compound & space group & method & remark & formation energy from the elements [eV atom⁻¹] & expt. \\
\hline
CsCl-type VRu & - & MACE-MPA-0 (machine-learned potential) & - & -0.23 & - \\
GaAl2N3 & P3m1 & DFT-PBE & - & -1.08 & - \\
NiAl$_{3}$ & P$\bar{6}$m2 & PET-OMat-S (machine-learned potential) & - & -0.20 & NiAl3 (orthorhombic, Pnma): formation enthalpy -36 kcal/mol, or -0.39 eV/atom (298 K) \\
Si$_{2}$P$_{2}$O & Cmc2$_{1}$ & PBE+D3 & doubtful: it includes the strain energy of another functional's geometry & -0.80 & - \\
Al2Ge & I4/mcm & DFT-PBE & doubtful: it includes the strain energy of another functional's geometry & 0.11 & - \\
ZrHfNb$_{2}$N$_{4}$ & P$\bar{6}$m2 & PET-OMAD-S (machine-learned potential) & - & -1.63 & - \\
TiAgAl2 & P4/mmm & DFT (r2SCAN) & - & -0.31 & - \\
NaLi$_{2}$Bi & Fm$\bar{3}$m & DFT (LDA) & - & -0.56 & - \\
Mg$_{4}$Se$_{3}$S & Pm$\bar{3}$m & DFT-PBEsol & - & -1.31 & - \\
Nb$_{3}$CN & R3m & PET-OMat-S (machine-learned potential) & - & -0.70 & - \\
RuIr & P4/mmm & MACE-MPA-0 (machine-learned potential) & - & -0.02 & - \\
CaNiH3 & Pm-3m & DFT-PBE & - & -0.47 & - \\
ReC2 & P63/mmc & DFT-PBE & - & 1.32 & - \\
InCuS$_{2}$ & P3m1 & BLYP & - & -0.46 & InCuS2 (I-42d): formation enthalpy -221.7 kJ/mol \\
ScInN$_{2}$ & R$\bar{3}$m & vdW-DF2 & - & -0.94 & - \\
cubic TiC & - & SCAN & - & -1.01 & formation enthalpy -44.1 kcal/mol (298 K) \\
Mg$_{6}$SbAs$_{3}$ & Cm & optB88-vdW & - & -0.62 & - \\
chalcopyrite LiGaTe$_{2}$ & - & optB88-vdW & doubtful: it includes the strain energy of another functional's geometry & -0.71 & - \\
TaRuCN & P3m1 & DFT (r2SCAN) & - & -0.20 & - \\
Hf$_{3}$ZrC$_{4}$ & Pm$\bar{3}$m & PET-OMAD-S (machine-learned potential) & - & -0.99 & - \\
YSi2 & R-3m & DFT-PBE & - & -0.58 & - \\
LaPdPb$_{2}$ & P4/mmm & optB88-vdW & - & -0.39 & - \\
TiAg & P$\bar{3}$m1 & DFT (LDA) & - & 0.02 & TiAg (P4/nmm): formation enthalpy -3.199 kJ/mol (powder, direct synthesis calorimetry) \\
scheelite-type SrMoO$_{4}$ & - & DFT-PBEsol & - & -2.64 & formation enthalpy -370.3 kcal/mol (298 K) \\